BaC2O2N4·3H2O (P21/c): calculated and measured properties

Volume: calculated: r2SCAN+rVV10 10.32 Å³/atom | lab: 10.72 Å³/atom (200 K, diffraction)